Q: What does r²SCAN give for Ba3 O10 Zn7 in No. 36?
A: The ε_s is 14.4.

As measured, AlN (4-layer polytype, P63mc) has a static permittivity of 8.3 (crystalline ALD film on 4H-SiC, Al/N = 1.2 by XPS, MIS capacitor).
Q: What does r²SCAN give for 4H-AlN?
A: The ε_s is 8.1.

Q: What does r²SCANh give for Na1 Nb1 O2 in No. 194?
A: The ε_s is 10.4.

Task: estimate the r²SCAN result for Bi1 In3 Pb2 S8 in No. 12.
Answer: ε_s 63.5

Experimentally, P2 Zn1 (P21/c) has a static permittivity of 9.1 (along a).
Q: What does r²SCANh give for P2 Zn1 in No. 92?
A: The ε_s is 9.4.

When O2 Ti1 (phase not stated) is measured, the static permittivity is 85 (at 1 MHz).
Q: What does HSE06 give for O2 Ti1 in No. 60?
A: The ε_s is 272.8.

Task: estimate the r²SCAN+U, with HSE06's ε∞ result for Ca1 Fe2 Na3 O12 P3 in No. 12.
Answer: ε_s 13.4

Q: What does r²SCAN give for Bi3 Cl1 S4 in No. 11?
A: The ε_s is 34.5.

Q: What does r²SCAN+U+rVV10, with HSE06's ε∞ give for Al1 Cu1 F5 in No. 15?
A: The ε_s is 5.6.

Task: estimate the r²SCAN result for ZnAl3GeN5 in P1.
Answer: ε_s 8.7

Q: What does r²SCAN+rVV10 give for Al1 Cd2 Na1 Te4 in No. 31?
A: The ε_s is 8.9.

Q: What does r²SCAN give for Al1 In1 S3 in No. 169?
A: The ε_s is 9.0.

Task: estimate the HSEsol result for Ge5 S8 Se8 Si3 in No. 16.
Answer: ε_s 5.2

Measurements on TeO2 (P41212) find a static permittivity of 23.4 (single crystal, 298 K).
Q: What does HSE06 give for TeO2 in Fdd2?
A: The ε_s is 16.6.

Q: What does r²SCAN+rVV10 give for Ge2 In1 P1 in No. 8?
A: The ε_s is 14.7.

Task: estimate the PBEsol+U result for NaFeO2 in Pna21.
Answer: ε_s 7.8

Task: estimate the r²SCAN result for Al3 Mg3 N5 in No. 160.
Answer: ε_s 9.9

Q: What does r²SCAN+U, with HSE06's ε∞ give for FeNbO4 in Pbcn?
A: The ε_s is 41.1.

When Ag1 Nb1 O3 (Pbcm) is measured, the static permittivity is 120 (powder, dielectric measurement at 1 MHz).
Q: What does r²SCAN give for Ag1 Nb1 O3 in No. 161?
A: The ε_s is 49.1.

Q: What does r²SCAN give for In1 K1 O8 W2 in No. 164?
A: The ε_s is 6.2.

Q: What does r²SCAN give for TiSi5O12 in C2?
A: The ε_s is 4.9.

Q: What does HSEsol give for Ga3 H3 P4 in No. 36?
A: The ε_s is 8.9.

Task: estimate the r²SCANh result for C3 Hf1 Li2 N6 in No. 167.
Answer: ε_s 16.7

Q: What does r²SCANh give for Be1 C2 N4 Zn1 in No. 122?
A: The ε_s is 6.6.

Q: What does r²SCAN+U, with HSE06's ε∞ give for Na6Cu3Ti2GeO12 in P-1?
A: The ε_s is 18.8.

Task: estimate the HSEsol result for Ag1 Au1 I2 in No. 72.
Answer: ε_s 5.8

Task: estimate the r²SCANh result for La1 N3 W1 in No. 161.
Answer: ε_s 71.1

Q: What does r²SCAN+rVV10 give for Mo1 S8 W1 in No. 38?
A: The ε_s is 8.3.

Q: What does HSE06 give for Mg1 O6 Ti2 Zn1 in No. 146?
A: The ε_s is 21.6.

Q: What does r²SCAN+U, with HSE06's ε∞ give for Cr4 Ge1 O18 Ti5 in No. 2?
A: The ε_s is 25.1.

When HfTiO4 (alloy, Pbcn) is measured, the static permittivity is 33 (293 K, dielectric measurement at 1 kHz).
Task: estimate the r²SCANh result for HfTiO4 in P-1.
Answer: ε_s 23.7

Task: estimate the r²SCAN0 result for Ca2 Hf3 O8 in No. 12.
Answer: ε_s 13.1